[HSE06] AgBiSF2 (Cmcm): unit-cell edge length a = 3.854 Å, cell parameter along the b axis = 14.54 Å, c lattice constant = 7.235 Å, mass per unit volume = 6.335 g cm⁻³, average nearest-neighbor distance = 2.339 Å, average distance d_avg from S to the 2 nearest atoms = 2.355 Å
[HSE06+D3] seleninyl difluoride (SeOF2) (P21/m), P = 4 GPa: unit-cell edge length a = 3.859 Å, cell parameter along the b axis = 6.904 Å, c lattice constant = 4.393 Å, mass per unit volume = 4.033 g cm⁻³, average nearest-neighbor distance = 1.668 Å, distance from fluorine to the closest atom in its first coordination shell = 1.757 Å
[r2SCAN] cobalt nickel germanide CoNiGe4 (R-3m): unit-cell edge length a = 3.979 Å, c lattice constant = 19.52 Å, mass per unit volume = 7.598 g cm⁻³, average nearest-neighbor distance = 2.421 Å, distance from cobalt to the closest atom in its first coordination shell = 2.407 Å, maximum first-shell bond length around cobalt = 2.427 Å
[r2SCAN] carborundum (SiC) (Imm2), +0.8% isotropic strain within the (100) plane: unit-cell edge length a = 3.087 Å, cell parameter along the b axis = 9.464 Å, c lattice constant = 4.536 Å, mass per unit volume = 3.015 g cm⁻³, average nearest-neighbor distance = 1.776 Å, distance from silicon to the closest atom in its first coordination shell = 1.900 Å [expt.: unstrained SiC (6H, P63mc): density 3210 kg/m³, or 3.21 g/cm³ (300 K)]
[PBEsol] AuGeTe4 (C2/m), +2.4% isotropic strain within the (010) plane: unit-cell edge length a = 12.93 Å, cell parameter along the b axis = 4.072 Å, c lattice constant = 7.255 Å, mass per unit volume = 8.140 g cm⁻³, average nearest-neighbor distance = 2.825 Å, distance from tellurium to the closest atom in its first coordination shell = 2.778 Å
[r2SCAN] yttrium iron gallium carbide YFe2Ga2C (P4/mmm), -1.5% isotropic strain within the (001) plane: unit-cell edge length a = 3.771 Å, c lattice constant = 5.560 Å, mass per unit volume = 7.394 g cm⁻³, average nearest-neighbor distance = 2.212 Å, distance from carbon to the closest atom in its first coordination shell = 1.885 Å, maximum first-shell bond length around carbon = 1.885 Å
[r2SCAN] dinickel boride (Ni2B) (I4/mcm), P = 1.5 GPa: unit-cell edge length a = 4.920 Å, c lattice constant = 4.205 Å, mass per unit volume = 8.368 g cm⁻³, average nearest-neighbor distance = 2.107 Å, distance from nickel to the closest atom in its first coordination shell = 2.109 Å, maximum first-shell bond length around nickel = 2.679 Å [expt.: Ni2B (CuAl2 type, I4/mcm) at ambient pressure: a = 4.99, c = 4.244 Å; Ni2B (I4/mcm) at ambient pressure: density 8.03 g/cm³ (X-ray)]
[r2SCAN] MgCdSSe (Pmm2), +1.6% isotropic strain within the (010) plane: unit-cell edge length a = 4.240 Å, cell parameter along the b axis = 4.132 Å, c lattice constant = 5.961 Å, mass per unit volume = 3.939 g cm⁻³, average nearest-neighbor distance = 2.529 Å, distance from magnesium to the closest atom in its first coordination shell = 2.488 Å
[r2SCAN+D3(BJ)] TePI (P3m1): unit-cell edge length a = 3.929 Å, c lattice constant = 6.665 Å, mass per unit volume = 5.321 g cm⁻³, average nearest-neighbor distance = 2.785 Å, average distance d_avg from P to the 6 nearest atoms = 2.826 Å
[HSE06] Sr3CaSe8 (P2): unit-cell edge length a = 8.768 Å, cell parameter along the b axis = 4.705 Å, c lattice constant = 9.261 Å, mass per unit volume = 4.524 g cm⁻³, average nearest-neighbor distance = 2.644 Å, β (conventional cell) = 116.1 deg
[HSE06] intermetallic KRb3Sr4Bi4 (I4mm), +3.6% isotropic strain within the (001) plane: unit-cell edge length a = 8.396 Å, c lattice constant = 16.86 Å, mass per unit volume = 4.141 g cm⁻³, average nearest-neighbor distance = 3.477 Å, distance from strontium to the closest atom in its first coordination shell = 3.387 Å, maximum first-shell bond length around strontium = 3.412 Å
[HSE06] Mg2ZrTiN4 (P2/m): unit-cell edge length a = 5.355 Å, cell parameter along the b axis = 3.110 Å, c lattice constant = 5.374 Å, mass per unit volume = 4.797 g cm⁻³, average nearest-neighbor distance = 2.148 Å, β (conventional cell) = 109.5 deg
[r2SCAN] rhombohedral germanium(II) telluride, P = 1.5 GPa: unit-cell edge length a = 4.158 Å, c lattice constant = 10.73 Å, mass per unit volume = 6.210 g cm⁻³, average nearest-neighbor distance = 2.806 Å, distance from tellurium to the closest atom in its first coordination shell = 2.806 Å, maximum first-shell bond length around tellurium = 3.205 Å [expt.: GeTe (R3m) at ambient pressure: a = 4.16, c = 10.677 Å (powder XRD), density 6.14 g/cm³]
[r2SCAN] intermetallic MnPtCu2 (I4/mmm): unit-cell edge length a = 3.740 Å, c lattice constant = 7.574 Å, mass per unit volume = 11.82 g cm⁻³, average nearest-neighbor distance = 2.644 Å, distance from copper to the closest atom in its first coordination shell = 2.644 Å, maximum first-shell bond length around copper = 2.661 Å
[HSE06] strontium molybdenum oxide Sr3MoO6 (C2/m) (remark: doubtful: two programs disagree under PBEsol): unit-cell edge length a = 10.08 Å, cell parameter along the b axis = 5.897 Å
[r2SCAN] scandium indium aluminum nitride Sc2InAl2N5 (C2/m), +2% isotropic strain within the (001) plane: unit-cell edge length a = 10.36 Å, cell parameter along the b axis = 3.169 Å, c lattice constant = 7.631 Å, mass per unit volume = 5.082 g cm⁻³, average nearest-neighbor distance = 2.075 Å, distance from nitrogen to the closest atom in its first coordination shell = 2.020 Å
[r2SCAN] L10 CoPt (P4/mmm): unit-cell edge length a = 2.674 Å, c lattice constant = 3.731 Å, mass per unit volume = 15.81 g cm⁻³, average nearest-neighbor distance = 2.656 Å, distance from platinum to the closest atom in its first coordination shell = 2.656 Å, maximum first-shell bond length around platinum = 2.674 Å [expt.: a = 2.691, c = 3.684 Å (diffraction); CoPt (phase not stated): density 15.7 g/cm³ (X-ray density)]
[HSE06] yttrium scandium oxide Y3ScO6 (R-3): unit-cell edge length a = 9.419 Å, c lattice constant = 10.95 Å, mass per unit volume = 4.826 g cm⁻³, average nearest-neighbor distance = 2.148 Å, average distance d_avg from Y to the 6 nearest atoms = 2.279 Å
[HSE06] InGaBAlP4 (Pm), -3.6% uniaxial strain along [001]: unit-cell edge length a = 6.533 Å, cell parameter along the b axis = 3.810 Å, c lattice constant = 6.405 Å, mass per unit volume = 3.801 g cm⁻³, average nearest-neighbor distance = 2.188 Å, distance from phosphorus to the closest atom in its first coordination shell = 1.977 Å
[r2SCAN] Al3N2P (I-4m2): unit-cell edge length a = 3.375 Å, c lattice constant = 13.88 Å, mass per unit volume = 2.940 g cm⁻³, average nearest-neighbor distance = 2.001 Å
[r2SCAN] post-perovskite MgGeO3 (Cmcm), +2% biaxial strain in the (010) plane: unit-cell edge length a = 2.866 Å, cell parameter along the b axis = 9.265 Å, c lattice constant = 7.069 Å, mass per unit volume = 5.129 g cm⁻³, average nearest-neighbor distance = 1.944 Å, distance from germanium to the closest atom in its first coordination shell = 1.921 Å [expt.: unstrained MgGeO3 (ilmenite, R-3): density 4.97 g/cm³]
[HSE06] sodium aluminum selenide NaAlSe2 (C2/c), +0.8% isotropic strain within the (001) plane: unit-cell edge length a = 8.833 Å, cell parameter along the b axis = 9.429 Å, c lattice constant = 6.222 Å, mass per unit volume = 3.326 g cm⁻³, average nearest-neighbor distance = 2.534 Å, distance from aluminum to the closest atom in its first coordination shell = 2.399 Å
[r2SCAN] mercury zinc telluride Hg3Zn2Te5 (I-4m2), +2.4% [001] uniaxial strain: unit-cell edge length a = 4.468 Å, c lattice constant = 32.81 Å, mass per unit volume = 6.949 g cm⁻³, average nearest-neighbor distance = 2.741 Å, distance from tellurium to the closest atom in its first coordination shell = 2.677 Å, maximum first-shell bond length around tellurium = 2.841 Å
[r2SCAN] intermetallic RuRhPtAl3 (Amm2), -1.5% isotropic strain within the (001) plane: unit-cell edge length a = 3.038 Å, cell parameter along the b axis = 4.115 Å, c lattice constant = 12.71 Å, mass per unit volume = 10.03 g cm⁻³, average nearest-neighbor distance = 2.559 Å, distance from rhodium to the closest atom in its first coordination shell = 2.561 Å
[HSE06] HfVSi2O7 (C2): unit-cell edge length a = 6.528 Å, cell parameter along the b axis = 8.524 Å, c lattice constant = 4.715 Å, mass per unit volume = 5.149 g cm⁻³, average nearest-neighbor distance = 1.707 Å, β (conventional cell) = 102.2 deg
[r2SCAN+rVV10] GaSb3SeTe5 (Pm): unit-cell edge length a = 7.286 Å, cell parameter along the b axis = 4.141 Å, c lattice constant = 10.43 Å, mass per unit volume = 6.200 g cm⁻³, average nearest-neighbor distance = 2.853 Å, β (conventional cell) = 101.2 deg
[r2SCAN] InAl4PAs4 (R3m): unit-cell edge length a = 4.043 Å, c lattice constant = 49.65 Å, mass per unit volume = 3.922 g cm⁻³, average nearest-neighbor distance = 2.448 Å, distance from phosphorus to the closest atom in its first coordination shell = 2.377 Å, maximum first-shell bond length around phosphorus = 2.443 Å
[rVV10] V2CAs2 (C2/m): unit-cell edge length a = 5.210 Å, cell parameter along the b axis = 3.018 Å, c lattice constant = 9.899 Å, mass per unit volume = 5.717 g cm⁻³, average nearest-neighbor distance = 2.288 Å, average distance d_avg from As to the 3 nearest atoms = 2.646 Å
[r2SCAN] ZnGa2STe2Se (P1), +1.6% isotropic strain within the (100) plane: unit-cell edge length a = 5.701 Å, cell parameter along the b axis = 5.925 Å, c lattice constant = 6.973 Å, mass per unit volume = 4.963 g cm⁻³, average nearest-neighbor distance = 2.436 Å, distance from sulfur to the closest atom in its first coordination shell = 2.325 Å
[r2SCAN] In2Ga3P2As3 (Imm2): unit-cell edge length a = 4.054 Å, cell parameter along the b axis = 4.074 Å, c lattice constant = 28.93 Å, mass per unit volume = 5.044 g cm⁻³, average nearest-neighbor distance = 2.456 Å
[r2SCAN] barium lutetium oxide Ba3Lu2O7 (I4/mmm): unit-cell edge length a = 4.280 Å, c lattice constant = 21.86 Å, mass per unit volume = 7.246 g cm⁻³, average nearest-neighbor distance = 2.292 Å, distance from barium to the closest atom in its first coordination shell = 2.586 Å, maximum first-shell bond length around barium = 3.039 Å
[r2SCAN] ditantalum pentoxide (Ta2O5) (Pmmn), -1.5% [010] uniaxial strain: unit-cell edge length a = 3.863 Å, cell parameter along the b axis = 12.81 Å, c lattice constant = 3.890 Å, mass per unit volume = 7.626 g cm⁻³, average nearest-neighbor distance = 1.892 Å, distance from oxygen to the closest atom in its first coordination shell = 1.842 Å [expt.: unstrained Ta2O5 (rhombic): density 8.2 g/cm³]